Calculated properties

| Formula | Symmetry | Case | Functional | Remark | Result | lab value |
|---|---|---|---|---|---|---|
| Ba1 Mg1 Zn2 | R3m | +2% [0001] uniaxial strain | r²SCAN | - | ⟨ε⊥⟩ -0.278 % | - |
| RuCo2NiIrAl5 | Amm2 | - | MACE-MPA-0 (machine-learned potential) | - | ΔEf -0.7 eV atom⁻¹ | - |
| CO2 | Cmce | at 0.5 GPa | r2SCAN+rVV10 | - | lowest q = 0 optical phonon frequency ν_opt (minus sign if imaginary) 71.45 cm^-1 | - |
| Al2 Ba1 Bi2 O7 | R32 | ε = -3% along [0001], all other strain components zero | HSE06+BSE | - | electron–hole binding energy of the lowest direct excitonic state 0.711 eV; lowest bright exciton energy 3.877 eV; refractive index at 589 nm including excitonic effects 2.043 | - |
| C3 Ge13 | R3m | - | GGA-PBEsol | - | N(E) within ~0.4 eV of EF 0.114 states/eV per atom | - |
| Pd1 Se1 | P6₃/mmc | - | vdW-DF2 | doubtful | Fermi-surface average of vF 3.994 10⁵ m/s | - |
| Hf2 Mn3 Re1 | R3̄m | - | r²SCAN | - | mass density 12.82 g cm⁻³; average nearest-neighbour interatomic distance 2.646 Å; unit-cell edge length a 5.113 Å; lattice parameter c 12.15 Å; average nearest-neighbor distance at the 6-coordinate Re site 2.506 Å | - |
| ordered Sr₀.₅Ca₀.₅Te₂ | P4/nbm | +0.8% [110] uniaxial strain | r²SCAN | - | computed energy band gap 0.4 eV | - |
| CoSnO3 | R-3 | -2% uniaxial strain along [0001] | GGA-PBEsol | - | N(E) within ~0.2 eV of EF 0.707 states/eV per atom; spin polarization P close to the Fermi level -99.24 %; largest local magnetic moment (spin contribution) 2.569 μ_B; elastic strain energy 1.683 meV atom⁻¹; longitudinal stress in uniaxial tension (+) or compression (−) -2.612 GPa | - |
| Ta4Os2NiPdSn4 | I-4 | - | HSEsol | doubtful | reciprocal of the direction-averaged inverse hole effective mass 0.739 m0 | - |
| Mn1 P1 Pd5 | P4/mmm | - | GGA-PBEsol | - | N(E) within ~0.2 eV of EF 0.287 states/eV per atom; spin polarization P close to the Fermi level 47.92 %; largest local magnetic moment (spin contribution) 3.921 μ_B; E_MAE (easy axis > 0) -0.011 meV atom⁻¹; E_MCA/V (easy axis positive) -0.122 MJ/m³; M_orb for the most magnetic atomic species 0.010 μ_B | - |
| Cu1 F1 S1 Sr1 | P4/nmm | -3.6% [001] uniaxial strain | HSE | - | computed energy band gap 2.9 eV | unstrained Cu1 F1 S1 Sr1 (P4/nmm): band gap = 3.1 eV |
| Rh1 Sb2 | P2₁/c | ε = +2.4% along [100], all other strain components zero | r²SCAN | - | average nearest-neighbour interatomic distance 2.641 Å; shortest bond length from Sb to its first coordination sphere 2.613 Å; maximum distance from Sb to its first-shell neighbors 2.902 Å | - |
| Cu4 Ge1 S8 Si1 Zn2 | C2 | +2% [010] uniaxial strain | HSE | - | mean atomic volume 19 Å^3/atom | - |
| B1 Y1 | Cmcm | - | rMS-RPBEl | - | N(E) within ~0.2 eV of EF 0.639 states/eV per atom; Fermi-surface average of vF 4.119 10⁵ m/s | - |
| Ag1 C1 O3 | R3̄c | +3% biaxial (0001) strain at constant perpendicular cell length | HSE | - | N(E) within ~0.2 eV of EF 0.314 states/eV per atom | - |